Simulation summary

2H-ZnS, (10-10) surface, 13.1 Å film; SCAN; computed bandgap: 2.75 eV; vs lab value: bulk ZnS (2H, P63mc): band gap = 3.91 eV (2 K, gap at Gamma)
body-centered cubic Nb; WC; computed bandgap: 0.00 eV; vs lab value: band gap = 0 eV (a metal, no gap)
In3Te2S, two-dimensional (2D) nanosheet; HSE06@PBE; computed bandgap: 1.68 eV
ScHO2 (Cmc21), sheet, 1 layer; HSEsol; computed bandgap: 5.34 eV
BN (No. 42), two-dimensional (2D) nanosheet, 3 layers; HSE06@PBE; computed bandgap: 5.10 eV; vs lab value: BN (hexagonal, P63/mmc): band gap = 5.9 eV (monolayer, 298 K, approximate value)
TiSiC2 (No. 156), (11-20) surface, 9.7 Å film; PBE; computed bandgap: 0.94 eV
rutile WO2 (P42/mnm); WC; computed bandgap: 0.00 eV
PbZnSe2 (No. 160), two-dimensional (2D) nanosheet, 1 layer; HSE03; computed bandgap: 2.00 eV
rocksalt PbSe, (110) surface, 10.7 Å film; r2SCAN; computed bandgap: 0.21 eV; vs lab value: bulk PbSe (Fm-3m): band gap = 0.28 eV (direct)
tetragonal SrTiO3 (No. 140), (100) surface, 5.5 Å film; PBEsol; computed bandgap: 3.18 eV; vs lab value: bulk SrTiO3 (perovskite, I4/mcm): band gap = 3.26 eV (single crystal, 3 K, optical absorption)
KMgSb (No. 129), (100) surface, 14.5 Å film; vdW-DF-cx; computed bandgap: 1.10 eV
HgP4 (No. 14), (010) surface, 7.8 Å film; PBEsol; computed bandgap: 0.32 eV
cubic Na2S; GLLB-SC; computed bandgap: 5.60 eV
Ga3Al2As3Sb2 (No. 160), (11-20) surface, 6.2 Å film; PBEsol (remark: doubtful: the gap is so narrow that the bands may be crossed or inverted); computed bandgap: 0.05 eV
MgTe, film with its surfaces parallel to the (10-10) planes, about 12 Å thick; PBE+D3+SOC; computed bandgap: 2.37 eV
ferroelectric NaNO2, (110) surface, 5.9 Å film; PBEsol; computed bandgap: 2.73 eV; vs lab value: bulk NaNO2 (Imm2): optical gap = 3.14 eV (single crystal, 298 K, approximate, optical absorption edge)
LiCdPtSn (No. 216), (110) surface, 9.2 Å film; WC; computed bandgap: 0.00 eV
BiSbTe3 (C2/m), sheet, 2 layers; HSE06@PBE; computed bandgap: 0.71 eV
TaP4 (No. 123), (101) surface, 10.8 Å film; LDA (VWN); computed bandgap: 0.00 eV
MgC2 (No. 139), (001) surface, 8.4 Å film; LDA; computed bandgap: 2.47 eV
CoNiGeSi (No. 25), (110) surface, 4.4 Å film; PBEsol; computed bandgap: 0.00 eV
LaScGe (No. 139), (100) surface, 6.5 Å film; r2SCAN; computed bandgap: 0.00 eV
InP, film with its surfaces parallel to the (110) planes, about 8 Å thick, with Y for the outermost In; PBEsol; computed bandgap: 0.51 eV
NaYS2 (R-3m); PBE0@PBE; computed bandgap: 4.11 eV; vs lab value: NaYS2 (R-3m): band gap = 4.01 eV (doped, band edge in photoluminescence excitation)
CsInSe3 (No. 14), (010) surface, 11.8 Å film; HSE06@PBE; computed bandgap: 2.56 eV
B2 NiMn (No. 221); revPBE; computed bandgap: 0.00 eV; vs lab value: NiMn (L1_0, P4/mmm): band gap = 0 eV (a metal, no gap)
MgBi2O6 (No. 31); HSE03; computed bandgap: 0.88 eV; vs lab value: MgBi2O6 (P42/mnm): optical gap = 1.8 eV (at an unstated temperature, on a degenerate n-type polycrystal)
D022 VAl3 (No. 139), (100) surface, 3.8 Å film; PBEsol; computed bandgap: 0.00 eV
TaNbS2Se2 (No. 12); PBE; computed bandgap: 0.00 eV
Li3As (Fm-3m), (110) surface, 10.8 Å film; vdW-DF; computed bandgap: 1.11 eV
TaMoN2, film with its surfaces parallel to the (10-10) planes, about 7 Å thick, with As for the outermost N; PW91; computed bandgap: 0.00 eV
YScPb (No. 139); rev-vdW-DF2; computed bandgap: 0.00 eV